First-principles data

Formula & Space group & System & Theory & Remark & Result & lab value \\
\hline
argutite (germanium oxide) & - & (100) surface plane, slab thickness = 8.9 Å & DFT (LDA) & - & ionization potential (IP) 8.65 eV & - \\
intermetallic IrPd$_7$ & Fm-3m & - & DFT-r2SCAN & - & lattice parameter a 7.787 Å & - \\
copper(II) titanate (CuTiO$_3$) & P-1 & - & DFT-r2SCAN & - & highest spin magnetic moment among all atomic sites 0.662 μ_B & - \\
potassium chromium disulfide (KCrS$_2$) & P-3m1 & (10-10) surface plane, slab thickness = 12.4 Å & DFT-HSE06 & - & calculated VBM–CBM gap 1.87 eV & - \\
SnSTe & Imma & neutral Sn vacancy (6-fold site), 36-atom cell & HSE03 & - & density of electronic states g(E) within roughly 0.4 eV on either side of the Fermi level 0.110 states/eV per atom & - \\
G-phase Al$_{16}$Co$_7$Ti$_6$ & - & $\mathrm{Mn_{Co}}$ center (site 1 of 2), on 1 of 7 sublattice sites & AM05 & doubtful: it includes the strain energy of another functional's geometry & substitution energy 1.53 eV & - \\
CuGaAl & P4/nmm & - & PET-OMat-S (machine-learned potential) & - & elastic constant C$_{44}$ 35.11 GPa; Poisson's ratio (Voigt–Reuss–Hill average) 0.334; aggregate compressional wave velocity V$_P$ 4.817 km/s; polycrystalline shear wave velocity 2.407 km/s; Debye characteristic temperature from elastic data 317.6 K & - \\
Te$_4$O$_9$ & R-3 & - & r²SCAN+rVV10 & - & heat of formation -1.10 eV per atom & - \\
intermetallic V$_2$Pt$_3$Pd & Cmmm & (010) surface plane, slab thickness = 11.4 Å & DFT-HSE06 & doubtful: it includes the strain energy of another functional's geometry & surface energy per unit area 1.41 J/m2 & - \\
SnWMoS6 & Cm & sheet, 1 layer & HISS+SOC & - & calculated minimum direct band gap 1.259 eV; orientationally averaged effective hole mass (harmonic average) 0.946 m₀ & - \\
molybdenum diphosphide (MoP$_2$) & Cmc2$_1$ & $\mathrm{Ti_{Mo}}$ center, on 1 of 12 sublattice sites & r²SCAN+SOC & - & density of electronic states g(E) within roughly 0.4 eV on either side of the Fermi level 0.210 states/eV per atom & - \\
intermetallic Ti$_2$NiZn$_5$ & I4/mmm & - & PBEsol+DMFT & - & maximum PM-phase persistent d-shell moment 0.412 μ_B; instantaneous d-shell moment (maximum over sites) 1.754 μ_B; ratio of the quasiparticle effective mass to the band mass 1.394 & - \\
intermetallic UCoAl & P-62m & (10-10) surface plane, slab thickness = 22.3 Å & DFT-r2SCAN & doubtful & calculated VBM–CBM gap 0.00 eV & bulk UCoAl (P-62m): band gap 0 eV (a metal, no gap) \\
intermetallic FeCoPdNi & P4mm & - & DFT-HSE06 & doubtful: it includes the strain energy of another functional's geometry & heat of formation -0.16 eV per atom & - \\
sodium zinc tin sulfide Na$_2$ZnSnS$_4$ & I-42m & - & TASK & - & orientationally averaged effective hole mass (harmonic average) 1.701 m₀ & - \\
hexagonal tungsten silicide & - & $\mathrm{Ir_{W}}$ center, on 1 of 9 sublattice sites & DFT-r2SCAN & - & lattice parameter a 4.589 Å; c 6.611 Å; average bond length at the dopant site (10 nearest neighbors) 2.630 Å; change in cell volume per atom 0.767 % & - \\